Simulation summary

formula, symmetry, system, functional, remark, result, lab value
Cs2HfS3, "Cmcm, no. 63", -, r2SCAN+rVV10, -, "lattice contribution to the thermal conductivity along a at room temperature (Boltzmann transport, r2SCAN functional) 0.45 W/m·K; BTE-calculated b-direction phonon thermal conductivity κph at room temperature in r2SCAN 0.55 W/m·K; lattice thermal conductivity κL in the c direction at room temperature from the phonon BTE with the r2SCAN functional 1.24 W/m·K; phonon mean free path at 50% cumulative lattice thermal conductivity at room temperature (BTE, r2SCAN) 4.4 nm; isotopically pure average lattice thermal conductivity at room temperature (r2SCAN, BTE) 0.76 W/m·K; four-phonon contribution to the total scattering rate of heat-carrying phonons at room temperature (BTE, r2SCAN) 19.9 %", -
gallium(I) tetrachloroaluminate, "P2_1/c, no. 14", -, "a calculation of effective masses (r2SCAN on HSE06's structure, without spin-orbit coupling)", -, abs(Ec↑ − Ec↓) 0.00 eV; interband spacing to the next-higher band at the electron band edge 0.04 eV; minimum splitting between the top two valence bands near the VBM 0.00 eV; minimum eigenvalue of the hole effective-mass tensor 9.98 m_0; hole effective mass in the heaviest direction 12.71 m_0; energy separation between the VBM and the opposite-spin valence band edge 0.00 eV, -
iron thioaluminate, "P-3m1, no. 164", -, r2SCAN+rVV10, -, volumetric mass density 2.84 g/cm3; energy above the convex hull of competing phases 50 meV atom⁻¹; energy of cohesion 4.54 eV per atom, -
GeNi2Sc, "P6_3/mmc, no. 194", -, r2SCAN, -, lowest principal value of ρe-ph at room temperature from r2SCAN with any correction for spin-orbit interaction 11.58 micro-ohm cm, -
GaGeTe3, P-31m, -, r2SCAN+rVV10, -, net magnetization 0.00 μ_B/atom, -
tetradymite (Bi2Te2S), R-3m, "temperature: 600, bands: hse06, carriers: holes, doping: 19", phonons at Γ and the response to a field (r2SCAN+rVV10), -, zero-frequency dielectric constant ε(0) given to AMSET 59.8; effective PO phonon energy ħω_PO 23 meV, -
Na3VO4, Pmn21, -, r2SCANh, -, net magnetization 0.00 μ_B/atom, -
Al2BO12P3, "P6_3/m, no. 176", -, r2SCANh, without LO-TO splitting, highest optical phonon frequency at Γ 1446 cm-1, -
N2NaTa, "R-3m, no. 166", "gap: HSE06, wavelength: 589, thickness: 500", "r2SCAN with independent particles and HSE06's gap, at 589 nm", -, n at 589 nm (for ħω < direct Eg) 2.945; refractive-index anisotropy Δn at 589 nm (when below the direct energy gap) 0.754, -
PbCu2O2, C2/c, -, BSE on r2SCAN, -, oxygen K-edge XANES linear dichroic signal 1.37 Mb; Bethe-Salpeter exciton binding energy Eb of the first O 1s absorption peak -0.9 eV, -
orthorhombic perovskite lanthanum scandate, -, -, HSE06, -, electronic contribution to the dielectric constant 4.30; frequency of the lowest Γ-point optical mode 93 cm-1; maximum zone-center phonon frequency with LO-TO splitting 673 cm-1, -
AlOTi3, "Cmcm, no. 63", -, r2SCAN, -, "electrical resistivity of a square nanowire 8 nm wide at room temperature (r2SCAN, with any SOC correction) 33.5 micro-ohm cm; τ_Drude (300 K, r2SCAN, SOC-corrected where applicable) 10.9 fs; phonon-limited resistivity at 77 K from the Ziman formula (r2SCAN, including any spin-orbit correction) 4.82 micro-ohm cm; Drude plasma frequency from r2SCAN, SOC-corrected where applicable 3.02 eV; phonon-limited TCR at room temperature 0.401 % per K; r2SCAN electrical resistivity anisotropy ratio (max/min, including any SOC correction) 3.87", -
CLa, "P-1, no. 2", -, r2SCAN, -, enthalpy of formation -0.29 eV per atom, -
Ba2Hf7O16, "R-3, no. 148", -, r2SCAN, -, "lattice contribution to the thermal conductivity along a at room temperature (Boltzmann transport, r2SCAN functional) 3.93 W/m·K; BTE-calculated b-direction phonon thermal conductivity κph at room temperature in r2SCAN 3.93 W/m·K; lattice thermal conductivity κL in the c direction at room temperature from the phonon BTE with the r2SCAN functional 6.15 W/m·K; phonon mean free path at 50% cumulative lattice thermal conductivity at room temperature (BTE, r2SCAN) 30.5 nm; isotopically pure average lattice thermal conductivity at room temperature (r2SCAN, BTE) 4.68 W/m·K; four-phonon contribution to the total scattering rate of heat-carrying phonons at room temperature (BTE, r2SCAN) 7.5 %", -
RuTmZn, "Pnma, no. 62", -, linear response in r2SCAN, -, λep 0.30, -
B2HfNb, "Amm2, no. 38", -, "the Boltzmann equation for a metal (on r2SCAN's electron-phonon coupling, with PBEsol's spin-orbit correction)", -, "electron mean free path λ at room temperature (r2SCAN, with any SOC correction) 9.2 nm; ρph(300 K) from r2SCAN with any SOC correction 13.96 micro-ohm cm; electrical resistivity of a square nanowire 8 nm wide at room temperature (r2SCAN, with any SOC correction) 12.9 micro-ohm cm; τ_Drude (300 K, r2SCAN, SOC-corrected where applicable) 14.9 fs; maximum-to-minimum directional resistivity ratio 3.93; ρph(300 K) along the most conductive axis 7.28 micro-ohm cm", -
Ge4O12TiZr3(100) slab, "Pm, no. 6", -, r2SCAN, -, surface formation energy 0.54 J m⁻², -
LuO4W, "P2/c, no. 13", -, r2SCAN+U, -, volumetric mass density 9.93 g/cm3; energy above the convex hull of competing phases 9 meV atom⁻¹, -
Mg2O3Sr, "Immm, no. 71", -, r2SCAN0, -, net magnetization 0.00 μ_B/atom, -
yavapaiite-type BaGeO8P2, -, -, r2SCAN0, -, static k value 8.0, -
KNaTe, "Pnma, no. 62", -, r2SCAN, -, V/N 34.0 Å³/atom, volume 33.78 Å³/atom (diffraction)
MoO6Sn2, "P4_2/mnm, no. 136", -, HSE06, -, electronic contribution to the dielectric constant 4.68; frequency of the lowest Γ-point optical mode -45 cm-1; maximum zone-center phonon frequency with LO-TO splitting 775 cm-1, -
GaKNa2S3, "P2_1/c, no. 14", -, r2SCAN, -, static k value 8.1, -
Au3InBi2, Cmcm, (010) surface, r2SCAN+rVV10, -, workfunction 4.21 eV, -
Al3Ca2Cu7, "P2/m, no. 10", -, r2SCAN, -, ρph(300 K) along the best-conducting direction (r2SCAN) 8.63 micro-ohm cm, -
C49 zirconium disilicide(130) slab, -, -, r2SCAN, -, workfunction 4.22 eV, ZrSi2 (Cmcm): work function 4.1 eV
BFeSi, "Cmcm, no. 63", -, "r2SCAN, at 300 K with vibrations", -, r2SCAN volume at room temperature including vibrational effects 10.11 Å³/atom, -
Y2Mn2O7, Fd-3m, -, "Meep, on r2SCAN with the gap of HSE06", -, wire-grid polarizer extinction ratio at 193 nm 17.9 dB; pass-axis transmittance of the wire grid at 193 nm 29 %, -
monoclinic scandium oxyfluoride, "P2_1/c, no. 14", -, r2SCAN, -, highest Γ-point phonon frequency without LO–TO splitting 677 cm-1; wavenumber of the most intense Raman band in the 120–400 cm⁻¹ region 359 cm-1; absolute Raman efficiency of the dominant line in the 120–400 cm⁻¹ window 61.3 10⁻⁹ per cm and steradian; area of the dominant Raman band in the 120–400 cm⁻¹ window normalised to the whole-spectrum area 21 %; Raman efficiency summed over all non-longitudinal modes between 120 and 400 cm⁻¹ 172.4 10⁻⁹ per cm and steradian, -
Fe5Ir(112) slab, "Cmmm, no. 65", -, r2SCAN, -, surface formation energy 2.71 J m⁻², -
Al2Ni(211) slab, "Fm-3m, no. 225", nonmagnetic calculation, r2SCAN, -, workfunction 4.20 eV, -
B2MoNi, "Pnma, no. 62", spin-orbit: if heavy, r2SCAN, -, "Allen-Dynes logarithmic average frequency ωln (r2SCAN, any SOC correction included) 25.8 meV; λ⟨ω²⟩ 389 meV²", -